Calculated properties

Task: estimate the r2SCAN+D3(BJ) result for the point defect Va$_\text{O}$[0] in VGeO$_{4}$ (space group I-4) (30-atom supercell).
Answer: net spin magnetic moment per cell 5 Bohr magnetons and highest spin magnetic moment among all atomic sites 1.233 Bohr magnetons

Task: estimate the DFT-PBEsol result for the point defect v$_\text{Ge}$[0] (next to 5 Ge, 3 Nb and 2 Ta) in NbTaGe$_{4}$ (space group C2/m) (48-atom host supercell, chemical potentials taken from the elemental phases).
Answer: formation energy E$_{f}$ 2.96 eV

Q: What does DFT (r2SCAN) give for the point defect Br$_\text{S}$ in AgTi$_{3}$S$_{6}$ (space group P-31c) (1 out of 24)?
A: The unit-cell edge length a is 5.972 angstrom, the cell parameter along the c axis is 12.84 angstrom, the average nearest-neighbor distance at the 4-coordinate dopant site is 2.835 angstrom and the relative change in volume per atom is 1.063 %.

Q: What does DFT (LDA) give for the point defect v$_\text{Nb}$[0] in Nb$_{2}$LiO$_{4}$ (space group Pnnm) (28-atom supercell)?
A: The electronic density of states near the Fermi level (within about 0.4 eV) is 0.340 states/eV per atom.

Q: What does DFT-PBEsol give for a neutral Fe vacancy in FeCoGa (space group I4mm) (27-atom cell)?
A: The electronic density of states near the Fermi level (within about 0.4 eV) is 0.787 states/eV per atom, the spin polarization near the Fermi level is -36.69 %, the net spin magnetic moment per cell is 27.31 Bohr magnetons and the highest spin magnetic moment among all atomic sites is 2.254 Bohr magnetons.

Q: What does DFT (r2SCAN) give for the point defect P$_\text{C}$ in Si$_{4}$CGe$_{3}$ (space group I-42m) (1 out of 8)?
A: The unit-cell edge length a is 5.287 angstrom, the cell parameter along the c axis is 10.40 angstrom, the average nearest-neighbor distance at the 4-coordinate dopant site is 2.279 angstrom and the relative change in volume per atom is 1.636 %.

Task: estimate the r2SCAN+SOC result for scheelite-type LuLiF$_{4}$.
Answer: enthalpy of formation -4.01 eV atom⁻¹

Task: estimate the r2SCAN+SOC result for the (100) surface of BaAuIn2Ge (space group I4mm) (4.7 Å film).
Answer: calculated VBM–CBM gap 0.00 eV

Task: estimate the hybrid DFT (HSE06) result for Zn$_{2}$Hg$_{4}$Se$_{3}$S$_{3}$ (space group Cm).
Answer: calculated VBM–CBM gap 0.42 eV

Experiment gives Fe3GeTe2 (P63/mmc) an ordered moment of 1.625 μB (for Fe, saturation moment per Fe at 0 K).
Task: estimate the rVV10 result for Fe$_{3}$GeTe$_{2}$ (space group P6$_{3}$/mmc).
Answer: electronic density of states near the Fermi level (within about 0.4 eV) 0.824 states/eV per atom, spin polarization near the Fermi level -21.46 % and highest spin magnetic moment among all atomic sites 2.459 Bohr magnetons

Q: What does DFT-PBEsol give for the point defect Sc$_\text{Hf}$ in CuNi$_{2}$Hf (space group I4/mmm) (1 out of 8)?
A: The electronic density of states near the Fermi level (within about 0.4 eV) is 0.411 states/eV per atom.

Q: What does SCAN give for FeSi2 (space group P4/mmm)?
A: The electronic density of states near the Fermi level (within about 0.4 eV) is 0.379 states/eV per atom.

Task: estimate the hybrid DFT (HSE06) result for the (100) surface of SrRhGa (space group P4/nmm) (13.1 Å film) (remark: doubtful).
Answer: electronic density of states near the Fermi level (within about 0.2 eV) 0.419 states/eV per atom

Q: What does HISS give for a (010)-oriented Al$_{2}$FeLiO$_{6}$ surface (space group C2/m) (4.2 Å thick layer) (remark: not the ground state; doubtful: it includes the strain energy of another functional's geometry)?
A: The surface formation energy is 1.67 J m-2.

Q: What does DFT-PBEsol give for the point defect Zn$_\text{Au}$ (next to 6 Bi and 2 Cu) in Bi$_{3}$Sn$_{3}$Cu$_{4}$Au$_{2}$ (space group P3m1) (1 out of 6) (remark: doubtful)?
A: The ΔE$_{sub}$ is 0.30 eV.

Q: What does EV93 give for a (100)-oriented Bi$_{2}$ZnBa$_{2}$ surface (space group Cmc2$_{1}$) (9.7 Å thick layer)?
A: The calculated VBM–CBM gap is 0.49 eV.